DFT results

CHGNet 0.3.0 (machine-learned potential) run on Co5PtCu (space group I4mm), +2.25% shear strain between [110] and [001] finished: energy difference ΔE with respect to the unstrained lattice = 1.697 meV per atom, shear stress = 2.028 GPa
non-SCC DFTB+LJ (tight binding) run on Mo3S4 (space group R-3), -2.25% uniaxial strain along [1-100], other dimensions held (remark: doubtful: it relaxed to a cell whose proportions differ from the given one's by over 8%) finished: energy difference ΔE with respect to the unstrained lattice = 6.615 meV per atom, stress along the uniaxial loading direction (positive for tension) = -4.280 GPa
LDA run on Sc2BiSbSe6 (space group Cm), +4.5% shear strain between [001] and [010] (remark: doubtful: the k-points may have missed a band edge, or a crossing of bands) finished: computed energy band gap = 1.0 eV
LDA run on Sc2Fe3Ir intermetallic (space group No. 166), spins 120° order finished: density of states within about 0.2 eV of the Fermi energy = 0.971 states/eV per atom, largest single-site spin moment (m_max) = 1.435 Bohr magnetons, total energy with respect to the ferromagnetically initialised state = 68.72 meV per Fe atom
PBEsol run on MgNi5 (space group Cmmm) finished: density of states within about 0.2 eV of the Fermi energy = 1.299 states/eV per atom, near-E_F spin polarization = -61.86 %, largest single-site spin moment (m_max) = 0.421 Bohr magnetons, MCA energy (positive for easy-axis anisotropy) = -0.009 meV per atom, uniaxial magnetocrystalline anisotropy constant K_u (positive for easy axis) = -0.123 MJ/m³, orbital contribution to the magnetic moment of the most magnetic element = 0.032 Bohr magnetons
PET-OMat-S (machine-learned potential) run on LaCoSi2 (space group Cmcm) finished: E_form = -0.7 eV atom⁻¹
HSE06 run on AlBaBO3F2 (space group No. 176) finished: unit-cell parameter a = 4.889 Å, unit-cell edge length c = 9.465 Å, mass density = 4.426 g/cc, average distance from each atom to its closest neighbor = 1.728 Å, minimum first-shell distance around Ba = 2.871 Å, distance from Ba to its farthest first-shell neighbor = 2.948 Å [lab value: a = 4.882, c = 9.398 Å (diffraction)]
mBEEF run on VRuCoGa (space group P4mm) finished: total magnetic moment per atom = 0.3 μB per atom [lab value: VRuCoGa (alloy, Pm-3m): saturation moment per atom = 0.21 μB (5 K, VSM magnetisation isotherm up to 40 kOe)]